Simulation summary

## ScNaO2 (space group No. 122)
HSE results
average volume per atom: 15.3 Å³/atom
experiment: ScNaO2 (R-3m): volume = 11.77 Å³/atom (diffraction)

## InCsSe (space group No. 12)
r²SCAN results
average volume per atom: 41.7 Å³/atom

## SnRe3 (space group No. 223)
DFT-LDA results
average volume per atom: 15.7 Å³/atom

## La3Sb2Te (space group No. 164)
r²SCAN results
average volume per atom: 35.0 Å³/atom

## Mg4CdS4Se (space group No. 119)
r²SCAN results
average volume per atom: 23.9 Å³/atom

## titanium digermanide (space group No. 139)
r²SCAN results
average volume per atom: 16.1 Å³/atom
experiment: TiGe2 (Fddd): volume = 15.97 Å³/atom (diffraction)

## Cu3In (space group Pm-3m)
PET-OMAD-S (machine-learned potential) results
average volume per atom: 13.6 Å³/atom

## C15 Co2Zr (space group No. 227)
r²SCAN results
average volume per atom: 13.3 Å³/atom
experiment: volume = 13.89 Å³/atom (diffraction)

## AuAg2In (space group I4/mmm)
r²SCAN results
average volume per atom: 18.4 Å³/atom

## Ga2In2PSb3 (space group No. 8), under 3 GPa
PET-MAD-S 1.6 (machine-learned potential) results
average volume per atom: 27.9 Å³/atom

## dihafnium silicide (space group No. 140)
DFT-LDA results
average volume per atom: 17.8 Å³/atom

## Hg2Cd3S4Te (space group No. 44), under 4 GPa
N12 results
average volume per atom: 25.2 Å³/atom

## Ni6Zn2C (space group Fm-3m)
MS-PBEl results
average volume per atom: 10.5 Å³/atom

## WTa5 (space group No. 123)
MACE-MPA-0 (machine-learned potential) results
average volume per atom: 17.9 Å³/atom

## Al2RuTi (space group No. 216), under 12 GPa
B1WC results
average volume per atom: 13.2 Å³/atom

## rock-salt barium oxide (space group No. 225), uniaxial [001] strain of +0.8%
rev-vdW-DF2 results
average volume per atom: 22.1 Å³/atom

## GaZnAgTe3 (space group No. 1)
HSE results
average volume per atom: 30.3 Å³/atom

## hexagonal magnesium boron nitride, (10-10) biaxial strain, ε = +0.8%
HSE results
average volume per atom: 12.5 Å³/atom
experiment: unstrained Mg3BN3 (P63/mmc): volume = 12.46 Å³/atom (diffraction)

## GaScO3 (space group No. 155)
r²SCAN results
average volume per atom: 10.7 Å³/atom

## PtTiS2Se2 (space group No. 12)
rVV10 results
average volume per atom: 21.5 Å³/atom

## Ti3C2Ta (space group No. 194)
r2SCAN+SOC results
average volume per atom: 13.0 Å³/atom

## NdCsO2 (space group No. 166), under 4 GPa
HSE results
average volume per atom: 19.0 Å³/atom
experiment: NdCsO2 (P63/mmc) at ambient pressure: volume = 20.03 Å³/atom (diffraction)

## Si3Sb4 (space group No. 176)
PET-OMat-S (machine-learned potential) results
average volume per atom: 33.0 Å³/atom

## IrRu5CrTi (space group No. 38)
optB88-vdW results
average volume per atom: 14.0 Å³/atom

## MgZnPb2As4 (space group I-4)
r²SCAN results
average volume per atom: 27.9 Å³/atom

## TiNiSi4 (space group P4/mmm)
SevenNet-0 (machine-learned potential) results
average volume per atom: 15.1 Å³/atom

## indium vanadate-III
PET-OMAD-S (machine-learned potential) results
average volume per atom: 13.6 Å³/atom
experiment: volume = 13.53 Å³/atom (diffraction)

## ZnMgSeS (space group No. 109)
HSE results
average volume per atom: 18.3 Å³/atom

## MoRu4Nb (space group No. 187)
r²SCAN results
average volume per atom: 14.6 Å³/atom

## rubidium hydrosulfide (space group No. 87)
HSE results
average volume per atom: 23.6 Å³/atom

## Hg4CsP2As (space group No. 123)
SevenNet-0+D3(BJ) (machine-learned potential) results
average volume per atom: 27.1 Å³/atom

## Rh3TiSc2 (space group No. 65)
GGA-PBEsol results
average volume per atom: 15.6 Å³/atom